Calculated properties

* tetragonal barium calcium tungsten sulfide Ba<sub>2</sub>CaWS<sub>6</sub> (No. 87), +1% (100) biaxial strain: DFT-PBEsol cell length c 10.36 Å, ρ<sub>calc</sub> 4.672 g/cm3, average distance from each atom to its closest neighbor 2.559 Å, min. Ba–1NN distance 3.147 Å, longest Ba–neighbour distance in the first coordination sphere 3.483 Å, strain perpendicular to the (100) plane -1.046 %
* CuInPCl (I212121), +2% biaxial strain in the (001) plane: DFT-PBEsol (remark: doubtful) cell length c 10.40 Å, strain perpendicular to the (001) plane -3.104 %
* AgCrS2 (R3m), +1.5% uniaxial strain along [1-100]: DFT-PBEsol cell length c 19.90 Å, ρ<sub>calc</sub> 5.302 g/cm3, average distance from each atom to its closest neighbor 2.376 Å, min. S–1NN distance 2.356 Å, longest S–neighbour distance in the first coordination sphere 2.649 Å, avg. transverse strain ε<sub>T</sub> -0.405 % [expt.: unstrained AgCrS2 (rhombohedral, R3m): a = 3.498, c = 20.537 Å (300 K, hexagonal setting, neutron powder diffraction)]
* Cd2AlNbS6 (R3, no. 146), (11-20) biaxial strain, ε = +1.5%: DFT-PBE cell length c 18.64 Å, ρ<sub>calc</sub> 4.045 g/cm3, average distance from each atom to its closest neighbor 2.415 Å, min. Al–1NN distance 2.390 Å, longest Al–neighbour distance in the first coordination sphere 2.507 Å, strain perpendicular to the (11-20) plane -1.067 %
* tetragonal yttrium titanium aluminum carbide Y<sub>3</sub>Ti<sub>3</sub>Al<sub>2</sub>C<sub>2</sub> (No. 99), +1.5% (100) biaxial strain: DFT-PBE cell length c 9.261 Å, ρ<sub>calc</sub> 4.230 g/cm3, average distance from each atom to its closest neighbor 2.370 Å, min. Y–1NN distance 2.264 Å, longest Y–neighbour distance in the first coordination sphere 2.325 Å, strain perpendicular to the (100) plane -0.864 %
* InGaAl2N4 (I-4, No. 82), uniaxial strain ε = -1.2% along [100]: DFT (LDA) cell length c 9.022 Å, ρ<sub>calc</sub> 5.339 g/cm3, average distance from each atom to its closest neighbor 1.916 Å, min. In–1NN distance 2.111 Å, longest In–neighbour distance in the first coordination sphere 2.111 Å, avg. transverse strain ε<sub>T</sub> 0.451 %
* PtAuIn2Ge2 (R-3m), -0.8% uniaxial strain along [11-20]: DFT-PBE cell length c 24.02 Å, ρ<sub>calc</sub> 9.640 g/cm3, average distance from each atom to its closest neighbor 2.722 Å, min. In–1NN distance 2.766 Å, longest In–neighbour distance in the first coordination sphere 3.560 Å, avg. transverse strain ε<sub>T</sub> 0.383 %
* Ge3Si (P-4m2), -1.5% uniaxial strain along [100]: DFT-PBE cell length c 5.712 Å, ρ<sub>calc</sub> 4.486 g/cm3, average distance from each atom to its closest neighbor 2.441 Å, min. Ge–1NN distance 2.428 Å, longest Ge–neighbour distance in the first coordination sphere 2.481 Å, avg. transverse strain ε<sub>T</sub> 0.281 %
* hexagonal manganese selenide MnSe (No. 194), under an applied pressure of 8 GPa: DFT-PBEsol (remark: not the ground state; doubtful) cell length c 5.520 Å [expt.: MnSe (NiAs type, P63/mmc) at ambient pressure: a = 3.87, c = 6.3 Å (powder, 4.2 K, neutron diffraction)]
* tetragonal TlGaSeTe (No. 99), under an applied pressure of 4 GPa: DFT-PBEsol (remark: doubtful) cell length c 7.819 Å, min. Se–1NN distance 2.731 Å, longest Se–neighbour distance in the first coordination sphere 2.731 Å
* rhombohedral Mg<sub>2</sub>Ge<sub>2</sub>N<sub>3</sub>Cl<sub>3</sub> (No. 146), +1.2% (10-10) biaxial strain: DFT-PBEsol cell length c 17.48 Å, ρ<sub>calc</sub> 3.689 g/cm3, average distance from each atom to its closest neighbor 2.109 Å, min. Mg–1NN distance 2.117 Å, longest Mg–neighbour distance in the first coordination sphere 2.611 Å, strain perpendicular to the (10-10) plane -0.594 %
* tetragonal platinum silicide PtSi<sub>4</sub> (No. 125), [100] axis strained uniaxially by -1.5%: DFT-PBE cell length c 4.639 Å, ρ<sub>calc</sub> 6.718 g/cm3, average distance from each atom to its closest neighbor 2.500 Å, min. Si–1NN distance 2.500 Å, longest Si–neighbour distance in the first coordination sphere 3.155 Å, avg. transverse strain ε<sub>T</sub> 0.540 %